DFT results

According to DFT-r2SCAN, tetragonal NiTiN2 (I41/amd, No. 141) has a D_calc of 6.09 g/cm3 and an atomization energy per atom of 5.64 eV/atom. At the DFT-HSE06 level, orthorhombic NaLiCrO4 (Cmcm, No. 63) shows a computed band gap Eg of 4.15 eV. According to r2SCANh, monoclinic RbLiHfO3 (C2/m, No. 12) has an E_form of -2.82 eV/atom. At the r2SCAN+rVV10 level, monoclinic strontium metaborate (C2, No. 5) shows a B0 of 77 GPa. According to r2SCAN+U+rVV10 fit to orders, Monte Carlo, spinel Mn ferrite (Fd-3m, No. 227) (transition: Curie) has a Curie temperature from energy mapping of 552 K. As measured, it has a Curie temperature of 300 °C (polycrystal). At the DFT-r2SCAN level, rhombohedral ZrNb3O6 (R-3, No. 148) shows a D_calc of 5.50 g/cm3 and an atomization energy per atom of 7.08 eV/atom. According to DFT-r2SCAN, K2PdSe2 (Immm) has an E_form of -1.06 eV/atom. At the DFT-r2SCAN level, YRe2 (R-3m) shows a net magnetic moment μ of 0.00 μ_B/atom. At the a study of an altermagnet's splitting in HSE06 (with r2SCAN+U's k-mesh correction) level, BeCo2OF4 (I41/amd) shows an average altermagnetic spin splitting (HSE06) of 0.052 eV. At the DFT-HSE06 level, tetragonal magnesium chloride fluoride (P4/nmm, No. 129) shows a computed band gap Eg of 6.13 eV. At the DFT-r2SCAN level, tetragonal NaInBi2 (P4/mmm, No. 123) shows an E_form of -0.16 eV/atom. At the DFT-PBEsol level, TiCo (Pm-3m) shows an atomic volume of 12.7 Å3/atom. According to r2SCAN+U, Ba2CrWO6 (I4/mmm) has an E_form of -2.75 eV/atom. At the r2SCAN+rVV10 level, BiOI (Cmcm) shows a D_calc of 7.51 g/cm3, an energy relative to competing phases of 14 meV atom⁻¹ and an atomization energy per atom of 3.37 eV/atom. Experimentally, BiOI (tetragonal, P4/nmm) has a density of 7.92 g/cm³ (298 K). At the r2SCAN+U level, hexagonal CsNiO3 (P63/mmc, No. 194) shows an E_form of -0.91 eV/atom. At the DFT-PBEsol level, RhTe2 (Pa-3) shows a net magnetic moment μ of 0.00 μ_B/atom. At the DFT-HSE06 level, MnF3 (C2/c) shows an atomic volume of 13.6 Å3/atom. Experiment gives MnF3 (C2/c) a volume of 12.55 Å³/atom (diffraction). At the DFT-r2SCAN level, hexagonal ZrIrAl (P-62m, No. 189) shows a D_calc of 9.91 g/cm3, an atomization energy per atom of 6.47 eV/atom and an electronic density of states at the Fermi level N(EF) of 0.553 per eV per atom. At the r2SCAN+rVV10 level, monoclinic RbP2N3S (C2/m, No. 12) shows a computed band gap Eg of 3.99 eV. According to r2SCAN+rVV10, monoclinic Lu2SnTe4 (P2/c, No. 13) has a computed direct gap Eg^dir of 0.79 eV. According to DFT-PBE, tetragonal uranium diarsenide (P4/nmm, No. 129) has a largest atomic magnetic moment of 1.48 μB, a saturation magnetic polarisation Js of 0.00 T, a spin polarization ratio at the Fermi energy (absolute value) of 0.0 % and a lowest energy among non-FM spin configurations, referenced to FM of -4 meV per magnetic atom. As measured, it has an ordered moment of 1.6 μB (for U, 4.2 K). According to DFT-r2SCAN, NiTa3S6 (P6322) has a net magnetic moment μ of 0.00 μ_B/atom. According to DFT-r2SCAN, monoclinic Li4NiFe3O8 (C2, No. 5) has a largest atomic magnetic moment of 3.84 μB, a saturation magnetic polarisation Js of 0.50 T and a lowest energy among non-FM spin configurations, referenced to FM of -45 meV per magnetic atom. According to r2SCAN+rVV10, orthorhombic TlSrCl3 (Pnma, No. 62) has a D_calc of 4.25 g/cm3, an energy relative to competing phases of 50 meV atom⁻¹ and an atomization energy per atom of 3.85 eV/atom. According to r2SCAN+U, orthorhombic CsFeZrF7 (Cmcm, No. 63) has a D_calc of 4.43 g/cm3 and an energy relative to competing phases of 14 meV atom⁻¹. According to DFT-r2SCAN, tetragonal Rb2NaScSb2 (P-4m2, No. 115) has an atomic volume of 36.1 Å3/atom. According to PBEsol+DMFT at 600 K, paramagnetic, rhombohedral Sr2CrRuO6 (R-3, No. 148) (double counting: following, kelvin: 600) has an energy gap from paramagnetic DMFT of 1.3 eV, a maximum single-axis long-lived local moment of the paramagnetic phase from DMFT of 2.8 μB and a largest DMFT instantaneous on-site magnetic moment (z component) of 3.01 μB. At the r2SCANh level, rhombohedral ordered Ga0.5Al0.5As (R3m, No. 160) shows a computed direct gap Eg^dir of 2.00 eV, a D_calc of 4.51 g/cm3 and an energy relative to competing phases of 2 meV atom⁻¹. At the HSE06+D3 level, As2O3 (P321) shows a net magnetic moment μ of 0.00 μ_B/atom. According to r2SCAN+rVV10, TaI2Cl2 (Immm) has a D_calc of 5.57 g/cm3 and an atomization energy per atom of 3.89 eV/atom. According to r2SCAN+rVV10, monoclinic RbAuS3 (C2/m, No. 12) has a net magnetic moment μ of 0.00 μ_B/atom. At the DFT-r2SCAN level, orthorhombic V2As (Pmmn, No. 59) shows a net magnetic moment μ of 0.00 μ_B/atom.